Computed values

Formula & Space group & System & measured & Method & Remark & Result \\
\hline
NiAs-type nickel antimonide & - & pressure: 5 GPa & - & PBEsol & doubtful & average Fermi velocity 6.397 10⁵ m/s \\
W3Ag & Pm-3m & - & - & EAM (force field) & - & atomic volume 17.6 A^3/atom \\
hexagonal close-packed zirconium & - & - & C44 = 32 GPa (single crystal, ultrasonic), Poisson's ratio = 0.34 (polycrystal, crystal bar), longitudinal speed of sound = 4.77 km/s (ultrasonic), transverse speed of sound = 2250 m/s, or 2.25 km/s (hexagonal, 298 K), Debye temperature = 291 K (low-temperature value) & EAM (force field) & - & elastic stiffness coefficient c44 30.61 GPa; Poisson's ratio from the Hill-averaged bulk and shear moduli 0.356; v_L (polycrystal) 4.599 km s⁻¹; polycrystalline shear wave velocity 2.172 km s⁻¹; Debye temperature (elastic) 255.2 K \\
InScN2 & P-4m2 & - & - & PBE & - & atomic volume 15.2 A^3/atom \\
body-centered cubic molybdenum & - & shear strain of +4.5% between the [001] and [110] directions & unstrained Mo (Im-3m): band gap = 0 eV (a metal, no gap) & r²SCAN & - & calculated electronic band gap 0.00 eV \\
InAlSb2 & P-4m2 & - & - & PET-OMAD-S (machine-learned potential) & - & elastic stiffness coefficient c44 31.23 GPa; Poisson's ratio from the Hill-averaged bulk and shear moduli 0.279; empirically estimated Vickers hardness 3.632 GPa; v_L (polycrystal) 3.945 km s⁻¹; polycrystalline shear wave velocity 2.184 km s⁻¹; Debye temperature (elastic) 228.8 K \\
zinc-blende gallium phosphide & - & +2.4% biaxial strain in (001), no Poisson relaxation & unstrained GaP (zincblende, F-43m): smallest direct gap = 2.78 eV (300 K) & PBEsol & - & calculated smallest valence-to-conduction band gap at the same k-point 1.325 eV \\
A15 Zr3Au & Pm-3n & - & - & PET-OMAD-S (machine-learned potential) & - & bulk modulus K 118 GPa \\